Calculated properties

Sc$_4$SnO [C2/c, No. 15]; DFT (r2SCAN); volume: 19.4 Å³ per atom
InAsO$_3$ [R$\bar{3}$, No. 148]; HSE06+D3; calculated band gap: 4.13 eV
Al$_5$Ge [Cmmm, No. 65], (111) slab; DFT (r2SCAN); work function: 4.09 eV
chalcopyrite zinc germanium phosphide; derived from HSE06+D3, and from the study of doping limits (r2SCAN, against HSE06's band edges); span between the two doping limits: 1.79 eV
Ce3Zn4Si4 [Immm]; DFT (r2SCAN); formation energy: -0.60 eV per atom
NiO [Fm-3m], neutral O vacancy; DFT (r2SCAN); change of the net moment by a vacancy: 0.00 μB
MoRh$_{18}$Zn$_{10}$B$_8$ [P4/mbm, No. 127]; DFT (r2SCAN); magnetic moment: 0.00 μB per atom
SrTi2O5 [Cmcm], (010) surface; DFT (r2SCAN); surface energy: 0.68 J/m²
Sc$_8$OsAu$_2$ [C2/m, No. 12]; hybrid DFT (HSE06); calculated band gap: 0.00 eV
2H-tantalum disulfide [P6$_3$/mmc, No. 194], nonmagnetic calculation; r2SCAN+D4; formation energy: -1.21 eV per atom; vs experimental value: TaS2 (P63/mmc): formation enthalpy -354 kJ/mol, or -1.223 eV/atom (powder, Kubaschewski's thermochemical tables)
Ti6C5 [C2/m], dilute Zr solute; DFT (r2SCAN); heat of solution of Zr: -0.49 eV; heat of solution of Zr at saturation: 0.52 eV; change of volume by one atom of Zr: 5.8 Å³
InSbTe3 [Pnma]; r2SCAN+rVV10; magnetic moment: 0.00 μB per atom
Cs$_2$Ga$_2$As$_2$O [C2/m, No. 12]; r2SCAN+rVV10; magnetic moment: 0.00 μB per atom
W$_2$NCl$_9$ [P2$_1$/c, No. 14]; r2SCAN+rVV10; density: 3.93 g/cm³; energy above competing phases: 1 meV/atom; cohesive energy: 3.85 eV/atom
ordered AgIn$_{0.5}$Ga$_{0.5}$Se$_2$ [I$\bar{4}$2m, No. 121]; DFT (r2SCAN); formation energy: -0.52 eV per atom
Ni40B16S [P1], no spin; DFT (r2SCAN); formation energy: -0.24 eV per atom
ordered Sn$_{0.5}$Ge$_{0.5}$O$_2$ [I4$_1$md, No. 109]; DFT (r2SCAN); calculated least direct gap: 1.92 eV
bismuth triazide [P$\bar{1}$, No. 2]; a fit to the RPA's screening (on r2SCAN's bands); inverse range of the screening: 1.28 Å⁻¹
Ta5B6 [Cmmm], (081) surface; DFT (r2SCAN); work function: 4.66 eV
Y$_4$Co$_4$Ga [C2/m, No. 12], temperature: 1600; PET-OMat; difference between the largest and the smallest expansion along the cell's axes, from 300 K to 1600 K, in dynamics under a universal potential: 12.1 10⁻⁶/K
Gd$_2$MoO$_6$ [I4$_1$/acd, No. 142]; r2SCAN+U; volume: 13.4 Å³ per atom
Ca$_2$CoIrO$_6$ [P2$_1$/c, No. 14]; DFT (r2SCAN); density: 6.31 g/cm³; energy above competing phases: 54 meV/atom; cohesive energy: 5.27 eV/atom
Mg4Nb2O9 [P-3c1]; DFT (r2SCAN); formation energy: -3.00 eV per atom; vs experimental value: formation enthalpy -4424 kJ/mol (powder, DSC heat of reaction of MgO with Nb2O5)
BaSn$_3$O$_4$ [P$\bar{6}$2c, No. 190], gap: G0W0, wavelength: 589, thickness: 500; r2SCAN+rVV10 with independent particles and G0W0's gap; spread of the onset of absorption between polarisations: 0.13 eV; absorption coefficient at 589 nm: 0.00 per μm; limiting solar efficiency of a film 500 nm thick: 3.8 %; electronic permittivity by independent particles: 5.15; Abbe number: 12.2
MoBe4 [I4/mmm]; derived from r2SCAN, and from the RPA on the lowest face (on RPBE's orbitals, with r2SCAN's relaxation); ratio of shear modulus times atomic spacing to surface energy by the RPA: 12.1
NbWB$_2$ [Amm2, No. 38]; DFT (r2SCAN); formation energy: -0.63 eV per atom
La$_5$Ge$_6$ [Cmmm, No. 65]; DFT (r2SCAN); volume: 26.2 Å³ per atom
Li2SrSe2 [P-3m1]; DFT (r2SCAN); change of the gap with temperature near 300 K at a fixed lattice, with r2SCAN's phonons: -0.534 meV/K
TiCuSi [Pnma, No. 62], (210) slab; RPBE; adsorption energy of whole NH3 in RPBE: -0.92 eV
Ti$_3$WMo$_2$B$_4$ [Amm2, No. 38], O in an interstitial position (O$_\text{i}$); DFT (r2SCAN); binding energy of one added O atom: 1.81 eV; volume that one added O atom takes up: 6.6 Å³; change of the cell's net moment with one O atom added: 0.00 μB
GaGeO$_3$ [P$\bar{3}$1m, No. 162], neutral O vacancy defect (Vac$_\text{O}$), O-rich; DFT (r2SCAN); formation energy: 4.28 eV
sodium metasilicate [Cmc2$_1$, No. 36], neutral O vacancy defect (Vac$_\text{O}$), O-rich; HSEsol; formation energy: 5.88 eV